First-principles data

monoclinic Ca2Pd2Bi (space group C2/c, no. 15) | DFT-HSE06 | average DOS within approximately ±0.2 eV of the Fermi level 0.288 states/eV per atom
beta-TiCu4 | PET-OMAD-S (machine-learned potential) | formation energy per atom -0.10 eV per atom; vs experiment: formation enthalpy = -27.65 kJ/mol (calorimetry)
Ni4Al (space group Imma), (001) surface, 5.9 Å film | DFT-HSE06 (remark: doubtful: the cells may be in different spin or electronic states, so their differences needn't come from the stated change) | average DOS within approximately ±0.2 eV of the Fermi level 0.275 states/eV per atom | spin polarisation near the Fermi level -9.98 % | maximum spin magnetic moment on a single atom 0.980 μB
Sc3GaO (space group Pm-3m) | DFT-r2SCAN | cell length a 4.337 angstrom
orthorhombic calcium iridate (CaIrO3) (space group Pnma, no. 62), (001) facet, 5.3 Å thick | DFT-r2SCAN | average DOS within approximately ±0.2 eV of the Fermi level 0.555 states/eV per atom
VPt4S3Se7 (space group Cm) | rVV10 | volume per atom 21.1 Å^3/atom
tetragonal Pt6PdSn (space group P4/mmm, no. 123), Sn_Pt⁰ (next to 4 Pd and 8 Pt), 32-atom host supercell | DFT (LDA) | average DOS within approximately ±0.4 eV of the Fermi level 0.912 states/eV per atom
Na3AgAu2C6 (space group C2/m) | r2SCAN+rVV10 | formation energy per atom 0.26 eV per atom
orthorhombic Y2GaTe(001) (space group Cmcm, no. 63), 4.1 Å thick | DFT-r2SCAN | E_vac − EF 2.88 eV
monoclinic Mo3Cu4Al4 (space group Cm, no. 8), Ag_Cu (site 4 of 4), 1 out of 12 | DFT-r2SCAN | cell length a 9.094 angstrom | lattice parameter b 3.670 angstrom | c-axis length 9.670 angstrom | average distance from the dopant site to its 11 nearest neighbors 2.685 angstrom | relative change in mean atomic volume 1.286 %
hexagonal RuCoNi2(11-20) (space group P-6m2, no. 187), 3.8 Å thick | HISS | computed bandgap 0.00 eV
tetragonal ordered YNi2Sn0.5Ge1.5 (space group P-4m2, no. 115), Ge_Ni⁰ (site 2 of 3), 30-atom host supercell | vdW-DF-C09 | average DOS within approximately ±0.4 eV of the Fermi level 0.487 states/eV per atom